Computed values

K₂PdC₂ in P-3m1, no. 164, +2.4% uniaxial strain along [0001] | hybrid DFT (HSE06) | calculated smallest direct gap 2.446 eV [lab value: unstrained K2PdC2 (P-3m1): smallest direct gap = 2.55 eV (powder, diffuse reflectance)]
PtFe₃ in P4/mmm, no. 123, on the lattice of MnFe3 | DFT (LDA) | density of states within about 0.2 eV of the Fermi level 1.297 states/eV per atom | mean Fermi velocity 2.537 10⁵ m/s | spin polarisation near the Fermi level -33.69 % | largest spin moment on one atom 2.382 μB [lab value: unstrained PtFe3 (Pm-3m): ordered moment = 2.7 μB (for Fe)]
YH₃ in Fm-3m, no. 225, -1.2% biaxial strain in the (001) plane | PET-OMat-S (machine-learned potential) | volume 8.6 Å³ per atom [lab value: unstrained YH3 (P-3c1): volume = 9.57 Å³/atom (diffraction)]
Ba₂MnAs₂O₉ in P2₁/m, no. 11 | PBE+U | net magnetic moment 0.21 μB per atom
ordered SrTi₀.₅Zr₀.₅S₃ in P4/mmm, no. 123 | MACE-MPA-0 (machine-learned potential) | formation energy -1.57 eV per atom
cubic ZrO₂ | DFT-PBEsol | density 6.290 g/cm³ [lab value: density = 5.89 g/cm³ (cubic, single crystal, synthetic gem cubic zirconia)]
VReS₄ in P-3m1, no. 164 | PBE+D3(BJ) | volume 16.4 Å³ per atom
BaPbSn₂S₄ in C2/m, no. 12, +1.5% biaxial strain in the (010) plane | DFT (r2SCAN) | calculated smallest direct gap 1.226 eV